Calculated properties

Within PET-MAD-S 1.6 (machine-learned potential), Ru4CuGa5 (P4/mmm) is found to have an atomic volume of 13 Å^3/atom.

Within DFT-PBEsol, Rb4Te3Se (Pm) is found to have an atomic volume of 37 Å^3/atom.

Within mBEEF, BiAlSe (Pnma) (remark: doubtful: it includes the strain energy of another functional's geometry) is found to have an enthalpy of formation of -0.5 eV per atom.

ScCuTe₂ (I4̄2d) was studied in SevenNet-l3i5 (machine-learned potential), where its enthalpy of formation equals -0.6 eV per atom.

C₃H₆N₈O (P2₁/c) (pressure: 1 GPa) was studied in r2SCAN+rVV10, where its atomic volume equals 9 Å^3/atom. Experimentally, C3H6N8O (P21/c) at ambient pressure has a volume of 9.62 Å³/atom (116 K, diffraction).

Lu₂Ba₂O₅ (Ima2) (+1.5% equibiaxial strain in (100), other strain components zero) was studied in hybrid DFT (HSE06), where its calculated direct band gap equals 3.841 eV.

Within GLLB-SC, PbTl₂Br₄ (C2/m) (uniaxial strain ε = -3.6% along [100]) is found to have an electron effective mass of 0.35 m0.

Within GFN1-xTB (tight binding), SiBi₄Te₇ (P3̄m1) (-0.75% (0001) biaxial strain) is found to have a strain energy E_s of 0.497 meV atom⁻¹ and an average in-plane normal stress (+ tensile, − compressive) of -0.380 GPa.